DFT results

Zr3SSeTe4 (P3m1), -1% biaxial strain in the (0001) plane; HSE03+SOC; density of states within about 0.2 eV of the Fermi level: 0.166 states/eV per atom
ZnCdMg$_{2}$Te$_{4}$ (Amm2); HSE06; computed band gap: 2.30 eV
Sr2SeI2 (P-3m1); optB88-vdW; mean electron effective mass: 0.57 m_e
Sc3MgGa2 (P4/mmm); PET-OMAD-S (machine-learned potential); shear modulus (Hill average): 32.74 GPa; Young's modulus (Hill average): 83.63 GPa; elastic constant C11: 89.79 GPa; elastic constant C12: 53.28 GPa; elastic constant C13: 55.43 GPa; elastic constant C33: 65.22 GPa
PbMg4SeTe4 (I4/mmm); PBEsol; formation energy: -0.77 eV/atom
NiAuCo (I4mm); HSE06 (remark: doubtful: the cell isn't fully relaxed); computed band gap: 0.00 eV
Nb2N (P63/mmc), on the lattice of Mo2N; PBEsol; density of states within about 0.2 eV of the Fermi level: 0.459 states/eV per atom; Drude plasma energy (mean over directions): 4.802 eV; Drude plasma energy (in the basal plane): 5.391 eV; Drude plasma energy (along c): 3.326 eV; resistivity times mean free path, ρλ (mean over directions): 11.00 10⁻¹⁶ Ω m²; resistivity times mean free path, ρλ (in the basal plane): 8.650 10⁻¹⁶ Ω m²
Al$_{2}$GaIn$_{2}$N$_{5}$ (R3m), under uniaxial strain of +2% in the [1-100] direction, other dimensions fixed; r2SCAN; mean distance to the nearest neighbour: 1.956 Å; shortest distance from Ga to its first shell of neighbours: 1.958 Å; longest distance from Ga to its first shell of neighbours: 2.023 Å
B2 RhAl (Pm-3m); r2SCAN; volume: 13.2 Å³/atom
SnIrRuMg (F-43m); PBEsol; density of states within about 0.2 eV of the Fermi level: 0.379 states/eV per atom; mean Fermi velocity: 6.823 10⁵ m/s; shear modulus (Hill average): 100.4 GPa; Young's modulus (Hill average): 255.6 GPa; elastic constant C11: 295.3 GPa; elastic constant C12: 134.3 GPa
SnGe$_{7}$C$_{2}$ (I-4m2); r2SCAN+D3(BJ); formation energy: 0.54 eV/atom
chalcopyrite ZnSnP2 (I-42d); M06-HF; computed band gap: 5.83 eV; vs measured: band gap 1.66 eV (chalcopyrite, at Γ)
SnHf$_{2}$Sb$_{3}$ (P-4m2); HSE06; bulk modulus: 96 GPa
MoNb$_{3}$W$_{4}$ (Cm), +1.5% biaxial strain parallel to (001); PBEsol (remark: without LO-TO splitting); highest zone-center phonon frequency: 270 cm-1
InAu$_{2}$Y$_{2}$ (Cmmm); r2SCAN+SOC; volume: 23.5 Å³/atom
PbSnGe$_{10}$ (Cm); HSE06; formation energy: 0.10 eV/atom
Al$_{5}$P$_{3}$As$_{2}$ (Imm2); PET-OMAD-S (machine-learned potential); volume: 21.4 Å³/atom
ZnIn4Sb4S (R3m); HSE06; computed smallest direct gap: 0.261 eV
4H-SnS2 (P63mc), +1.8% shear strain between [0001] and [1-100]; HLE17; computed band gap: 1.85 eV; vs measured: unstrained SnS2 (4-layer polytype, P63mc): band gap 2.22 eV (optical absorption)
ZnCd$_{3}$S$_{3}$Te (P3m1), -3% biaxial strain parallel to (0001); HSE06; computed smallest direct gap: 0.379 eV
NbTi$_{3}$C (Pm-3m); PET-OMat-S (machine-learned potential); volume: 15.2 Å³/atom
CdSiN2 (I-42d); PBEsol; density: 5.978 g/cm³; mean distance to the nearest neighbour: 1.878 Å; lattice constant a: 4.767 Å; lattice constant c: 8.238 Å; mean distance from N to its 4 nearest neighbours: 2.005 Å
Si$_{7}$C (Pmm2), uniaxially strained by -0.8% along [100]; MEAM (force field); energy relative to the unstrained cell: 0.577 meV/atom; uniaxial stress, positive in tension: -1.308 GPa
ScLuYb$_{6}$O$_{2}$ (Fm-3m); MACE-MPA-0 (machine-learned potential); longitudinal speed of sound in a polycrystal: 2.712 km/s; transverse speed of sound in a polycrystal: 1.298 km/s; elastic Debye temperature: 148.4 K